Calculated properties

WMoC2 in P63/mmc (+0.75% biaxial strain in the (0001) plane) was studied in PBEsol, where its volume equals 10.4 Å³/atom. Within r2SCAN+rVV10, Ca2SnGeF8 in P4mm (at 3 GPa) is found to have a volume of 12.9 Å³/atom. Within PBEsol, Pb3Ga5 in C222 is found to have a volume of 23.2 Å³/atom. Within CHGNet 0.3.0 (machine-learned potential), Ti3NbN4 in I4/mmm (+0.5% equibiaxial strain in (110)) is found to have a volume of 10.0 Å³/atom. Within r2SCAN, B2 TiNi in Pm-3m is found to have a volume of 13.4 Å³/atom. Experimentally, TiNi (P21/m) has a volume of 13.64 Å³/atom (diffraction). Within PBE, RuIr2Co in C2/m is found to have a volume of 13.5 Å³/atom. Within LDA, HfZrBr3Cl3 in P31m (at 0.5 GPa) is found to have a volume of 25.3 Å³/atom. Within PBE+D3(BJ), K2CaH2Cl2 in P4/mmm is found to have a volume of 25.9 Å³/atom. Y2Sc3AlN6 in C2/m (at 5 GPa) was studied in r2SCAN, where its volume equals 11.7 Å³/atom. HfSiGe2 in P-4m2 was studied in PET-OMat-S (machine-learned potential), where its volume equals 25.0 Å³/atom. tantalum(V) oxide (Ta2O5) in Cm was studied in WC, where its volume equals 12.6 Å³/atom. When Ta2O5 (Pmmm) is measured, the volume is 12.73 Å³/atom (diffraction). ZrTiO4 in P-4m2 was studied in PET-OMAD-S+D3(BJ) (machine-learned potential), where its volume equals 10.2 Å³/atom. Within PET-OMat-S (machine-learned potential), Hg5S2Se2Te in Imm2 is found to have a volume of 30.4 Å³/atom. Pb2ZrHfO6 in Amm2 was studied in MACE-MPA-0 (machine-learned potential), where its volume equals 14.9 Å³/atom. Cd5ZnS6 in R3 (-2% equibiaxial strain in (0001)) was studied in Stillinger-Weber (force field), where its volume equals 23.3 Å³/atom. In2O in Pn-3m was studied in AM05, where its volume equals 22.0 Å³/atom. Within PET-OMat-S (machine-learned potential), CaZrPd4P4 in C2/m (+0.5% biaxial strain in the (100) plane) is found to have a volume of 16.3 Å³/atom. Sc4YN5 in C2/m was studied in PBE, where its volume equals 12.2 Å³/atom. Within LAK, B20 RuGe in P2_13 is found to have a volume of 14.9 Å³/atom. BaPt5 in P6/mmm (+1.5% equibiaxial strain in (0001)) was studied in r2SCAN, where its volume equals 19.8 Å³/atom. Within WC, zinc-blende cadmium(II) telluride (+2.4% equibiaxial strain in (001)) is found to have a volume of 34.4 Å³/atom. Experimentally, unstrained CdTe (F-43m) has a volume of 34.01 Å³/atom (diffraction). Ta2Mo2GeSi7 in Imm2 was studied in AM05, where its volume equals 14.0 Å³/atom. Within PET-OMat-S (machine-learned potential), Ti2NbTa2C5 in R3m (under uniaxial strain of -3% in the [1-100] direction) is found to have a volume of 10.7 Å³/atom. Within SevenNet-0 (machine-learned potential), YbTe in Fm-3m is found to have a volume of 31.9 Å³/atom. In experiments on YbTe (Fm-3m), the volume is 32.25 Å³/atom (diffraction).